DFT results

[DFT-r2SCAN] Pd4In3Al (space group P4/mmm), (110) facet, 6.6 Å film: average nearest-neighbor distance = 2.695 angstrom, film thickness t from the outermost nuclear positions = 4.899 angstrom, shortest nearest-neighbor distance = 2.515 angstrom
[DFT-HSE06] Ca2PbBr6 (space group P-31m), (10-11) surface, 9.0 Å film: theoretical direct band gap = 4.555 eV
[DFT (LDA)] CaO (calcium oxide) (space group P63/mmc), (11-20) facet, 9.9 Å film: theoretical bandgap energy = 2.52 eV [experiment: bulk CaO (Fm-3m): band gap = 7.0 eV]
[DFT-HSE06] Mg3Nb6O11 (space group P-3m1), Er substituting for Mg (4-fold site), 1 in 6: theoretical widest gap in the density of states around EF = 0.827 eV, theoretical E_LUMO − E_HOMO = 0.000 eV
[PBEsol+D3] 4H-SiC (space group P63mc), Ag substituting for Si (site 1 of 2), 6.25% Ag: maximum atom-resolved spin moment = 0.269 Bohr magnetons
[DFT-r2SCAN] TaSiC2 (space group P-4m2), neutral missing Si atom, 32-atom cell: electronic density of states near the Fermi level (within about 0.4 eV) = 0.300 states/eV per atom
[HISS] Hf2Co6B (space group P4/mmm) (remark: doubtful: it relaxed to a cell whose proportions differ from the given one's by over 8%): electronic density of states near the Fermi level (within about 0.4 eV) = 0.198 states/eV per atom, spin polarization near EF = 57.07 %, maximum atom-resolved spin moment = 1.857 Bohr magnetons
[TM] perovskite KVF3 (space group Pm-3m), neutral V vacancy, 40-atom cell (remark: not the ground state): total magnetic moment per cell = 19 Bohr magnetons, maximum atom-resolved spin moment = 2.518 Bohr magnetons